Calculated properties

orthorhombic CS<sub>2</sub> (space group Cmce), at a pressure of 0.5 GPa by rev-vdW-DF2 -> volume 23.6 Å³ per atom
Ruddlesden–Popper Sr<sub>3</sub>Ti<sub>2</sub>O<sub>7</sub> (space group I4/mmm), +0.75% (100) biaxial strain by rigid-ion Morse (force field) -> volume 13.2 Å³ per atom [experiment: unstrained Sr3Ti2O7 (I4/mmm): volume 12.92 Å³/atom (diffraction)]
W2MoSe4Te2 (space group P3m1) by HSE06+D3 -> volume 22.3 Å³ per atom
Ti5P6 (space group Cmmm) by MACE-MPA-0 (machine-learned potential) -> volume 15.5 Å³ per atom
B11 TiAu (space group P4/nmm), -2% biaxial strain in the (001) plane by r²SCAN -> volume 16.6 Å³ per atom [experiment: unstrained TiAu (Pm-3m): volume 17.23 Å³/atom (diffraction)]
monoclinic ZnHgSSe (space group P2/m) by PBEsol -> volume 19.6 Å³ per atom
monoclinic TaTi<sub>2</sub>Se<sub>6</sub> (space group C2/m) by r2SCAN+D3(BJ) -> volume 22.5 Å³ per atom
trigonal ScTiPbN (space group P-3m1) by PET-MAD-S 1.6 (machine-learned potential) -> volume 16.2 Å³ per atom
rhombohedral V<sub>3</sub>Mo<sub>2</sub> (space group R-3m) by SevenNet-l3i5 (machine-learned potential) -> volume 14.3 Å³ per atom
Cs3SO4H (space group P-43m), -1% uniaxial strain along [111] by PBEsol -> volume 23.0 Å³ per atom
triclinic ZnIn<sub>3</sub>AsSe<sub>4</sub> (space group P1), P1 chemical order, 39% hetero-pairs by PET-OMAD-S (machine-learned potential) -> volume 27.1 Å³ per atom
Sr2AgBi (space group Fm-3m) by PET-OMAD-S (machine-learned potential) -> volume 31.1 Å³ per atom
monoclinic LiLa<sub>2</sub>TaO<sub>6</sub> (space group P2<sub>1</sub>/c) by r2SCAN+SOC -> volume 12.9 Å³ per atom
tetragonal Gd<sub>3</sub>ZrO (space group P-4m2) by PBEsol -> volume 22.1 Å³ per atom
orthorhombic In<sub>7</sub>N<sub>3</sub>P<sub>3</sub>As (space group Imm2) by r²SCAN -> volume 21.2 Å³ per atom
rhombohedral NaIF<sub>6</sub> (space group R-3m) by PBEsol -> volume 17.4 Å³ per atom
trigonal Y<sub>2</sub>S<sub>3</sub> (space group P-3m1) by r²SCAN -> volume 23.5 Å³ per atom [experiment: Y2S3 (P21/m): volume 23.57 Å³/atom (293 K, diffraction)]
CsSb (space group P21/c) by PBEsol -> volume 45.6 Å³ per atom [experiment: CsSb (P212121): volume 46.16 Å³/atom (diffraction)]
orthorhombic TiMoGe (space group Pnma), at a pressure of 5 GPa by PBEsol -> volume 15.1 Å³ per atom
trigonal W<sub>2</sub>Mo<sub>2</sub>S<sub>5</sub>Te<sub>3</sub> (space group P3m1), ε_[11-20] = -2.4%, uniaxial by rev-vdW-DF2 -> volume 20.1 Å³ per atom
orthorhombic MgZr<sub>6</sub>Al (space group Cmmm), Cmmm-type ordering by PBEsol -> volume 20.9 Å³ per atom
triclinic K<sub>2</sub>Sb<sub>2</sub>SSe<sub>3</sub> (space group P1), at a pressure of 4 GPa by r²SCAN -> volume 26.8 Å³ per atom
monoclinic Ca<sub>5</sub>N<sub>2</sub>SeS (space group Cm) by HSE06 -> volume 21.4 Å³ per atom
monoclinic ZrGe<sub>2</sub>SSe<sub>5</sub> (space group Cm) by r2SCAN+D3(BJ) -> volume 24.0 Å³ per atom